Calculations on InO [I4/mmm] with r²SCANh yield a calculated minimum vertical band gap of 1.643 eV.

Calculations on SeOF$_2$ (seleninyl difluoride) [P1] (P = 2 GPa) with HSE06+D3(BJ) yield a calculated minimum vertical band gap of 6.108 eV.

Calculations on ZnI$_2$ (zinc(II) iodide) [P$\bar{3}$m1] (lattice fixed to that of ZnAt$_2$) with DD-r²SCANH yield a calculated minimum vertical band gap of 4.057 eV. In the lab, unstrained ZnI2 (I41/acd) shows a band gap of 4.75 eV.

Calculations on Cd$_6$S$_2$Te$_3$Se [P1] (lattice fixed to that of Hg$_6$S$_2$Te$_3$Se) with EV93 yield a calculated minimum vertical band gap of 1.146 eV.

Calculations on ordered Cd$_{0.4}$Zn$_{0.6}$Te [R3m] with r²SCANh yield a calculated minimum vertical band gap of 1.828 eV. Measurements on Cd0.4Zn0.6Te (alloy, zincblende, F-43m) find an optical gap of 1.7 eV (film, direct, thermally evaporated, annealed at 400 C in Ar, UV-VIS-NIR spectroscopy).

Calculations on SrGaAlS$_4$ [P4/nbm] with r²SCAN0 yield a calculated minimum vertical band gap of 5.201 eV.

Calculations on ordered SnS$_{0.25}$Se$_{0.25}$Te$_{0.5}$ [R3m] ((11$\bar{2}$0) biaxial strain, ε = +1.2%) with revPBE0 yield a calculated minimum vertical band gap of 1.125 eV, an E$_{strain}$ of 1.429 meV per atom and an average in-plane stress (σ$_{xx}$ + σ$_{yy}$)/2 (tensile > 0) of 0.628 GPa.

Calculations on Mo$_3$Se$_4$TeS [Cm] with N12-SX yield a calculated minimum vertical band gap of 0.869 eV.

With EV93, we obtain for SrNbNO2 [I4cm] (+1% uniaxial strain along [110], other dimensions held) a calculated minimum vertical band gap of 1.718 eV. Measurements on unstrained SrNbNO2 (alloy, I4/mcm) find a band gap of 1.9 eV (optical absorption edge).

Calculations on Al1 Li1 O8 Se2 [C2/m] with r²SCAN+D3(BJ) yield a calculated minimum vertical band gap of 4.003 eV.

Calculations on Be2SnGeAs4 [I-4] (+2% biaxial strain in the (001) plane, other dimensions held) with DFT-HSE06 yield a calculated minimum vertical band gap of 1.607 eV, an E$_{strain}$ of 8.635 meV per atom and an average in-plane stress (σ$_{xx}$ + σ$_{yy}$)/2 (tensile > 0) of 3.170 GPa.

Calculations on BaSr$_3$SbBr$_5$ [Imm2] ((010) biaxial strain, ε = -0.8%) with DFT-HSE06 yield a calculated minimum vertical band gap of 2.056 eV.

Calculations on Ag3SiF7 [Cm] (+3% biaxial strain in the (100) plane) with DFT-PBEsol yield a calculated minimum vertical band gap of 1.517 eV.

With DFT-r2SCAN, we obtain for Cs$_2$MgH$_4$ [I4/mmm] ((100) biaxial strain, ε = -2.4%) a calculated minimum vertical band gap of 3.747 eV.

Calculations on chalcopyrite magnesium silicon nitride [I$\bar{4}$2d] (P = 10 GPa) with r²SCAN0 yield a calculated minimum vertical band gap of 6.066 eV. In the lab, MgSiN2 (Pna21) shows a smallest direct gap of 6.35 eV (film, optical transmittance).

With rev-vdW-DF2, we obtain for In3GaAlP5 [Cm] (at 2 GPa) a calculated minimum vertical band gap of 1.054 eV.